Simulation summary

Within DFT-LDA, a sheet of TiCrCl6 [R3] (2 layers) is found to have a largest atomic spin magnetic moment of 2.859 μB.
Within PET-OMat-S (machine-learned potential), monoclinic Bi3SbS3Te3(010) surface [Cm] (6.3 Å slab) is found to have a γ_surf of 0.22 J m⁻².
trigonal ordered HgS0.5Se0.5(11-20) surface [P3m1] (4.2 Å slab) was studied in r2SCAN meta-GGA, where its mean nearest-neighbour (NN) spacing equals 2.488 Å, its film thickness (nucleus to nucleus) equals 2.712 Å and its min. internuclear distance equals 2.424 Å.
Within GGA-PBEsol, a neutral Cu vacancy in pyrite-type CuSe2 (supercell size: 24 atoms) is found to have a DOS within ~0.4 eV of EF of 0.597 states/eV per atom.
LiBaPdH3 [P63/mmc] was studied in GGA-PBE, where its volume equals 15.0 Å³ per atom.
Within HSE06+D3(BJ), a neutral Mg vacancy in trigonal YbMg2Bi2 [P-3m1] (biaxial ε∥ = -1.2% on (0001), 30 atoms/cell) (remark: 4f levels left out) is found to have a calculated width of the largest electronic gap close to EF of 0.807 eV and a calculated energy of the lowest unoccupied state relative to the highest occupied state of 0.000 eV. When undoped YbMg2Bi2 (P-3m1) is measured, the band gap is 0.3 eV (powder, thermal gap from Arrhenius fit of intrinsic resistivity).
Within GGA-PBE, a neutral Li-on-P antisite defect in tetragonal Li4BaP2 [I4_1/amd] (28-atom cell, μi = μi(pure element)) (remark: doubtful: it includes the strain energy of another functional's geometry) is found to have a formation energy E_f of 4.13 eV.
Within DFT-LDA, orthorhombic AgInCuSn(100) surface [Pmn2_1] (6.2 Å slab) is found to have a work function of 4.45 eV.
Within DFT-LDA, C at the N position (site 1 of 2) in beta-Ge3N4 (1 in every 16 substituted) is found to have a calculated energy of the lowest unoccupied state relative to the highest occupied state of 0.263 eV.
cubic ordered Zn0.5Cd0.5Ga2O4 [F-43m] was studied in GGA-PBEsol, where its E_f equals -1.80 eV atom⁻¹.
orthorhombic Pd2InAs(100) surface [Pmn2_1] (3.5 Å slab) was studied in r2SCAN meta-GGA, where its work function equals 4.36 eV.
rhombohedral ordered AlP0.6As0.4(11-20) surface [R3m] (7.9 Å slab) was studied in GGA-PBE, where its calculated electronic band gap equals 1.29 eV.